Computed values

* PuIr2Si2 in P4/nmm: DFT-PBEsol (remark: not the ground state) mean density of states in a window of roughly ±0.2 eV centred on EF 2.128 states/eV per atom, DOS spin polarization near EF 76.89 %, largest on-site spin moment 4.764 μ_B
* Au4AlGa3O8 in P1: DFT-r2SCAN E_f -1.3 eV atom⁻¹
* TiPbLa2O6 in R3: LAK E_f -3.2 eV atom⁻¹
* Ni2W in Cmcm, +2% isotropic strain within the (001) plane: BLYP theoretical band gap 0.0 eV
* GaIn3P2As2 in Cmm2: GW (G0W0 from HSE06) theoretical direct band gap 1.161 eV
* SeO2 in Pmc21, (010) in-plane biaxial strain of +2%, no out-of-plane cell relaxation: GAM hole effective mass mh* harmonically averaged over directions 1.963 m0, median optical transition energy 6.879 eV
* SbOBr in P4/nmm: mTASK theoretical band gap 2.6 eV
* Co2Cu3Au3 in P2/m: DFT-r2SCAN E_f 0.1 eV atom⁻¹
* In9GdCa2 in I4/mmm: DFT-r2SCAN theoretical band gap 0.0 eV
* L12 Pt3Ti, under uniaxial strain of -3% in the [110] direction: PET-OMAD-S (machine-learned potential) V/N 15 Å³/atom; vs expt.: unstrained Pt3Ti (Pm-3m): volume = 14.80 Å³/atom (diffraction)
* Mo6Al7 in R-3m: r2SCAN+D3(BJ) V/N 15 Å³/atom
* RhRbS2 in R3m: r2SCAN+rVV10 hole effective mass mh* harmonically averaged over directions 1.304 m0
* HgCd3Se3Te in P3m1: WC (remark: doubtful: it includes the strain energy of another functional's geometry) E_f -0.4 eV atom⁻¹
* NiTa2As in P21/m: MACE-MPA-0 (machine-learned potential) (remark: without LO-TO splitting) ω_max(Γ) 271 cm^-1
* Co5W4Nb in P4/mmm: DFT (LDA) mean density of states in a window of roughly ±0.2 eV centred on EF 1.247 states/eV per atom
* Ir3CoLa2B4C2 in P42/nnm: MACE-MPA-0 (machine-learned potential) shear modulus (VRH average) 67.98 GPa, polycrystalline Young's modulus (Hill) 180.8 GPa, highest Γ-point phonon frequency of the simulation cell 1157 cm^-1, energy relative to the ordered C222 structure 4.600 meV atom⁻¹, Poisson's ratio from the Hill-averaged bulk and shear moduli 0.330, isotropic aggregate VP 5.028 km s⁻¹
* Al2ZnPt2 in P-3m1, at p = 8 GPa: DFT-PBEsol bulk modulus B0 198 GPa
* PtNi3Ti3As4 in Cm: DFT-HSE06 theoretical direct band gap 1.311 eV
* GaIn2BNP3 in P1, +2% isotropic strain within the (010) plane: DFT-HSE06 V/N 18 Å³/atom
* Li2RaPbSe4 in I-42m: PET-MAD-S 1.6 (machine-learned potential) lowest q = 0 optical phonon frequency ν_opt (minus sign if imaginary) 52.55 cm^-1
* Y2Pt2In in P4/mbm, -1.5% biaxial strain in the (001) plane: HSE12s+SOC theoretical band gap 0.0 eV
* AgPd2RhMg4 in R-3m, +2% isotropic strain within the (0001) plane: PET-OMat-S (machine-learned potential) V/N 17 Å³/atom
* NiCo2Fe5 in P42/mmc: DFT-PBEsol V/N 11 Å³/atom
* SnNiAu in P-62m: AM05 mean density of states in a window of roughly ±0.2 eV centred on EF 0.576 states/eV per atom